First-principles data

1. α-Ti [P6_3/mmc]: MEAM (force field) atomic volume 17.4 Å3/atom; vs expt.: volume = 17.66 Å³/atom (diffraction)
2. GeAs2STe3 [Imm2]: rSCAN atomic volume 27.4 Å3/atom
3. WIrO4 [Pmmm], uniaxial [100] strain of +1%: DFT (PBE) atomic volume 11.4 Å3/atom
4. NbS2 [P-3m1]: PBE+D3(BJ) atomic volume 18.2 Å3/atom
5. In2PAs [P-4m2], uniaxial [001] strain of +4.5%: r2SCAN meta-GGA atomic volume 27.4 Å3/atom
6. LaIr2 [Fd-3m]: PET-OMAD-S (machine-learned potential) atomic volume 18.7 Å3/atom; vs expt.: volume = 18.92 Å³/atom (diffraction)
7. LiPtIn2 [Fm-3m]: rSCAN atomic volume 17.6 Å3/atom
8. β-CuAlO2: rigid-ion Morse (force field) (remark: doubtful: it relaxed to a cell whose proportions differ from the given one's by over 8%) atomic volume 9.2 Å3/atom; vs expt.: CuAlO2 (R-3m): volume = 10.04 Å³/atom (diffraction)
9. Au2AgIn [Pmm2]: DFT (PBEsol) atomic volume 17.9 Å3/atom
10. omeiite (OsAs2) [Pnnm]: DFT (PBEsol) atomic volume 16.9 Å3/atom; vs expt.: volume = 16.82 Å³/atom (diffraction)
11. 1T-HfS2 [P-3m1]: r2SCAN+rVV10 atomic volume 22.2 Å3/atom
12. InGaAs2 [Cm]: DFT (PBE) atomic volume 26.7 Å3/atom
13. YInGa2Al2As6 [Cm]: MACE-MPA-0 (machine-learned potential) atomic volume 26.1 Å3/atom
14. Ni: optB88-vdW atomic volume 10.8 Å3/atom; vs expt.: volume = 10.94 Å³/atom (293 K, diffraction)
15. CuInSe2 [P3m1], -1% biaxial strain in the (0001) plane: PET-MAD-S 1.6 (machine-learned potential) atomic volume 24.2 Å3/atom; vs expt.: unstrained CuInSe2 (I-42d): volume = 24.29 Å³/atom (diffraction)
16. BaZr3O6 [R32], at a pressure of 15 GPa: PET-MAD-S 1.6+D3(BJ) (machine-learned potential) atomic volume 12.5 Å3/atom
17. Li2GeWO6 [R-3], (10-10) plane strained biaxially by +2.4%: PET-OMat-S (machine-learned potential) atomic volume 10.2 Å3/atom
18. In5PAs4 [I-4]: DFT (PBE) atomic volume 29.2 Å3/atom
19. ScInN2 [R-3m], uniaxial [1-100] strain of +1.5%: DFT (PBE) atomic volume 12.4 Å3/atom
20. trigonal Te [P3_121], uniaxial [1-100] strain of +2%: PBE+D3(BJ) atomic volume 32.3 Å3/atom; vs expt.: unstrained Te (P3121): volume = 33.99 Å³/atom (diffraction)
21. InGa3N4 [P3m1]: r2SCAN meta-GGA atomic volume 12.4 Å3/atom
22. MgCdS2 [R-3m], at a pressure of 12 GPa: DFT (PBE) atomic volume 17.1 Å3/atom
23. AlN: PET-OMAD-S+D3(BJ) (machine-learned potential) atomic volume 10.3 Å3/atom; vs expt.: volume = 10.43 Å³/atom (diffraction)
24. CoCuAl [P3m1]: PET-OMat-S (machine-learned potential) atomic volume 12.4 Å3/atom